First-principles data

Formula & Symmetry & System & Functional & Remark & Volume [Å³/atom] & experiment \\
\hline
FeNbO4 & I-4m2 & - & PBE & not the ground state & 12.7 & FeNbO4 (P2/c): volume = 10.82 Å³/atom (diffraction) \\
CoFe$_2$Ni & Imm2, #44 & - & EAM (force field) & - & 11.3 & - \\
ordered MoSe$_{1.5}$Te$_{0.5}$ & P3m1, #156 & under uniaxial strain of -0.5% in the [11$\bar{2}$0] direction & SevenNet-0+D3(BJ) (machine-learned potential) & - & 21.2 & - \\
Bi$_2$Cs$_3$ & C2/c, #15 & under uniaxial strain of -0.5% in the [100] direction & MACE-MPA-0 (machine-learned potential) & - & 53.5 & unstrained Bi2Cs3 (C2/c): volume = 50.91 Å³/atom (293 K, diffraction) \\
NiRu & R$\bar{3}$m, #166 & - & PBEsol & - & 12.1 & - \\
cubic perovskite lead metastannate & Pm$\bar{3}$m, #221 & - & MS2 & - & 13.4 & PbSnO3 (Fd-3m): volume = 15.39 Å³/atom (diffraction) \\
FeB-type hafnium monosilicide & - & - & PET-OMAD-S (machine-learned potential) & - & 16.7 & volume = 16.97 Å³/atom (diffraction) \\
niobium dioxide & I4$_1$/a, #88 & under uniaxial strain of -0.8% in the [001] direction & PET-OMat-S (machine-learned potential) & - & 12.2 & - \\
Ga$_3$In$_3$P$_4$Sb$_2$ & P3m1, #156 & - & PET-OMat-S (machine-learned potential) & - & 26.6 & - \\
HfZr3O8 & Amm2 & - & SevenNet-0+D3(BJ) (machine-learned potential) & - & 11.4 & - \\
Ti2VTa2C5 & R-3m & -1.5% biaxial strain in the (0001) plane & r²SCAN & - & 10.1 & - \\
Cd$_2$OSe & R$\bar{3}$m, #166 & - & PBEsol & - & 17.4 & - \\
BBe$_2$F$_2$KO$_3$ & R32, #155 & - & PBEsol & - & 11.8 & volume = 11.78 Å³/atom (diffraction) \\
MoSeTe & P$\bar{6}$m2, #187 & under biaxial strain of +2.4% in the (0001) plane & rev-vdW-DF2 & - & 23.6 & - \\
MoZrCN & P4/mmm & - & PET-OMAD-S (machine-learned potential) & - & 11.0 & - \\
cubic perovskite BTO & - & - & SevenNet-l3i5+D3(BJ) (machine-learned potential) & - & 12.9 & volume = 12.86 Å³/atom (diffraction) \\
Si7Ge & P-43m & -1.2% biaxial strain in the (001) plane & Tersoff (force field) & - & 20.1 & - \\
Cu$_2$GaO$_4$Sc & P$\bar{3}$m1, #164 & - & BLYP & - & 12.7 & - \\
BLaPt$_3$ & P6/mmm, #191 & under biaxial strain of -1.6% in the (0001) plane & PBE & - & 17.3 & - \\
zinc-blende tantalum carbide & - & - & LDA+SOC & - & 13.5 & TaC (Fm-3m): volume = 11.04 Å³/atom (diffraction) \\
ordered Ge$_{0.2}$Si$_{0.8}$C & R3m, #160 & under biaxial strain of +3% in the (0001) plane & PBE & - & 11.4 & - \\
N$_2$TaV & P3m1, #156 & at a pressure of 1.5 GPa & PBE & - & 11.8 & - \\
CuInO & Cmme, #67 & - & LDA & - & 16.2 & - \\
Sb2Pb2O7 & Fd-3m & -1% uniaxial strain along [110] & PET-OMAD-S (machine-learned potential) & - & 14.0 & unstrained Sb2Pb2O7 (Fd-3m): volume = 12.78 Å³/atom (diffraction) \\
TiO2 & Fd-3m & - & PET-OMAD-S (machine-learned potential) & - & 24.1 & TiO2 (P42/mnm): volume = 10.40 Å³/atom (diffraction) \\
double perovskite Ba$_2$O$_6$OsZn & - & - & r²SCAN & - & 13.3 & - \\
ordered Mg$_{0.75}$Zn$_{0.25}$O & Cmmm, #65 & - & LAK & - & 9.5 & - \\
ordered Ba$_{0.5}$Ca$_{0.5}$TiO$_3$ & P4/mmm, #123 & under uniaxial strain of -2% in the [001] direction & PBEsol & - & 11.9 & - \\
CGeSi$_2$ & R3m, #160 & - & PET-OMat-S (machine-learned potential) & - & 15.3 & - \\
MoP$_3$TaTi & P3m1, #156 & - & PET-OMat-S (machine-learned potential) & - & 15.2 & - \\
A-type Y2O3 & P-3m1 & -1% biaxial strain in the (10-10) plane & CHGNet 0.3.0 (machine-learned potential) & - & 13.8 & unstrained Y2O3 (Ia-3): volume = 14.90 Å³/atom (295 K, diffraction) \\
C$_2$Ge$_2$Si$_3$Ta & Cm, #8 & - & PET-OMAD-S (machine-learned potential) & - & 14.2 & - \\